Simulation summary

## HKSn (P2$_1$/m)
r2SCAN results
volume: 27.6 Å³ per atom

## Nb$_8$TaW$_3$ (C2/m)
r2SCAN results
volume: 17.4 Å³ per atom

## Zr2WSi6 (C222)
vdW-DF2 results
volume: 16.6 Å³ per atom

## L1₁-ordered CuPt
BEEF-vdW results
volume: 14.3 Å³ per atom

## As$_3$NSc$_4$ (Pm$\bar{3}$m)
PBEsol results
volume: 17.9 Å³ per atom

## InGaSe2I2 (Cm), -0.75% biaxial strain in the (010) plane
rVV10 results
volume: 33.1 Å³ per atom

## L12 Au$_3$Pt
HSE12s results
volume: 16.9 Å³ per atom

## hcp Mg, -2.4% [11$\bar{2}$0] uniaxial strain
r2SCAN+D3(BJ) results
volume: 21.6 Å³ per atom
experimental value: unstrained Mg (P63/mmc): volume 23.79 Å³/atom (diffraction)

## ordered Cd$_{0.25}$Hg$_{0.375}$Zn$_{0.375}$Te (P3m1)
r2SCAN+rVV10 results
volume: 32.2 Å³ per atom

## ReRh$_2$ (Cmcm), +1% (010) biaxial strain
HSE06 results
volume: 13.8 Å³ per atom

## ordered In$_{0.2}$Ga$_{0.8}$Sb (R3m), P = 3 GPa
PET-OMAD-S (machine-learned potential) results
volume: 28.1 Å³ per atom

## ordered Mg$_{0.5}$Zn$_{0.5}$S (I$\bar{4}$2d)
PBEsol results
volume: 20.8 Å³ per atom